First-principles data

[HISS] RuCo2Ga in Fm-3m: near-Fermi-level density of states (DOS, window half-width ≈ 0.2 eV) = 0.353 states/eV per atom, spin polarisation of the electronic states near the Fermi level = -30.87 %, isotropic shear modulus μ (Hill approximation) = 76.04 GPa, isotropic Young's modulus in the Voigt–Reuss–Hill (VRH) scheme = 193.3 GPa, elastic tensor component C11 = 192.6 GPa, elastic tensor component C12 = 114.7 GPa
[DFT (LDA)] Mo in Im-3m, +1.6% biaxial strain in the (111) plane, other dimensions held: near-Fermi-level density of states (DOS, window half-width ≈ 0.2 eV) = 0.635 states/eV per atom, mean Fermi speed = 7.887 10⁵ m/s, polarization-averaged intraband plasma energy = 8.729 eV, free-carrier plasma energy in the ab plane = 8.734 eV, intraband plasma frequency ω_p (E ∥ c) = 8.721 eV, bulk resistivity × MFP, directional mean = 5.918 10⁻¹⁶ Ω m²; vs experiment: Mo (Im-3m): product of resistivity and mean free path 7.7 10⁻¹⁶ Ω m² (film, 295 K, by Fuchs' model, Fuchs-Sondheimer fit of resistivity against thickness); unstrained Mo (Im-3m): plasma energy 7.2 eV (295 K, Drude fit), plasma energy 5.78 eV (from infrared Drude fit, optical)
[DFT-HSE06] HgHf2Ti in P4/mmm: near-Fermi-level density of states (DOS, window half-width ≈ 0.2 eV) = 0.661 states/eV per atom, mean Fermi speed = 3.045 10⁵ m/s
[DFT-PBEsol] TiMo3B4 in Pmm2, keeping the TiNb3B4 lattice: near-Fermi-level density of states (DOS, window half-width ≈ 0.2 eV) = 0.428 states/eV per atom